Simulation summary

crystal	space group	system	theory	remark	result	expt.
hexagonal ZrTaAlC	P-6m2	-	DFT-LDA	doubtful	energy relative to the P-3m1 order -37.51 meV/atom	-
AgI	F-43m	+3% biaxial strain in the (001) plane	GFN1-xTB (tight binding)	-	energy relative to the unstrained cell 5.983 meV/atom; mean in-plane stress, positive in tension 0.890 GPa	-
trigonal TiSiC2	P3m1	-	DFT (PBE)	doubtful	hole mass (harmonic mean over directions) 0.702 m_e	-
monoclinic Mo4S3Se4Te	Pm	uniaxial [010] strain of -0.5%	PBE+D3(BJ)	-	lattice constant a 5.633 Å; lattice constant b 3.239 Å; lattice constant c 12.63 Å; density 6.653 g/cm³; mean distance to the nearest neighbour 2.468 Å; shortest distance from Se to its first shell of neighbours 2.523 Å	-
tetragonal NdSH	P4/nmm	-	hybrid DFT (HSE06)	-	largest spin moment on one atom 2.846 μB	-
trigonal LaNdO3	P3m1	-	SevenNet-l3i5 (machine-learned potential)	-	shear modulus (Hill average) 34.13 GPa; Young's modulus (Hill average) 93.34 GPa; elastic constant C11 200.3 GPa; elastic constant C12 120.8 GPa; elastic constant C13 79.61 GPa; elastic constant C33 136.6 GPa	-
orthorhombic Al3GaSb2As2	Cmm2	+1.2% (001) biaxial strain	DFT (PBE)	-	hole mass (harmonic mean over directions) 0.169 m_e	-
tetragonal ordered Mg0.75Zn0.25O	P4/mmm	-	HSE06@PBE	-	calculated band gap 4.33 eV	-
tetragonal CsO2	I4/mmm	-2% biaxial strain in the (001) plane	DFT (r2SCAN)	-	lowest optical phonon at the zone centre (negative if imaginary) 153.9 cm⁻¹	-
cubic trilithium bismuthide	-	-	DFT (PBE)	-	shear modulus (Hill average) 21.23 GPa; Young's modulus (Hill average) 50.95 GPa; elastic constant C11 38.72 GPa; elastic constant C12 23.14 GPa; elastic constant C44 40.39 GPa	-
trigonal PbAl2TiO6	P-3m1	-	SevenNet-l3i5 (machine-learned potential)	-	formation energy -2.36 eV/atom	-
rhombohedral ordered Ge0.5Si0.5N	R3m	-1% (0001) biaxial strain	DFT-LDA	-	calculated smallest direct gap 2.185 eV	-
Sn5Bi	R-3m	-	PET-OMat-S (machine-learned potential)	-	volume 31.7 Å³/atom	-
trigonal LiAgGa2O4	P3m1	uniaxial [0001] strain of +1.2%	DFT (PBEsol)	-	lattice constant a 3.117 Å; lattice constant c 22.93 Å; density 5.478 g/cm³; mean distance to the nearest neighbour 1.888 Å; shortest distance from Li to its first shell of neighbours 1.905 Å; longest distance from Li to its first shell of neighbours 2.089 Å	-
trigonal Cu2InGaO4	P-3m1	-	DFT (PBE)	-	formation energy -1.19 eV/atom	-
CuAu-type copper indium disulfide	-	-	DFT (r2SCAN)	-	electron effective mass 0.08 m_e	CuInS2 (I-42d): electron mass 0.16 m_e
NbRh2	P6422	at 4.5 GPa	MACE-MPA-0 (machine-learned potential)	-	volume 15.3 Å³/atom	-
tetragonal digallium pentatelluride	I4/m	-	DFT-LDA	-	formation energy -0.22 eV/atom	-
TaTi2PdSi4	Pmmm	at 10 GPa	TPSS	-	density of states within about 0.2 eV of the Fermi level 0.639 states/eV per atom	-
monoclinic SbInP2	Cm	-	PET-OMat-S (machine-learned potential)	without LO-TO splitting	highest zone-center phonon 300 cm-1	-
tetragonal ZnPb4SSe4	I4mm	-	PET-MAD-S 1.6 (machine-learned potential)	-	formation energy -0.61 eV/atom	-
Sc8AlInN10	P2/m	+4.5% biaxial strain in the (001) plane	GLLB-SC	-	calculated smallest direct gap 1.588 eV	-
monoclinic CoPd3Ge2Si2	Pm	P = 6 GPa	DFT (PBEsol)	-	density of states within about 0.2 eV of the Fermi level 0.284 states/eV per atom	-
orthorhombic MgZn2O3	Cmc2_1	uniaxial [010] strain of +0.8%	PET-OMat-S (machine-learned potential)	-	volume 12.4 Å³/atom	-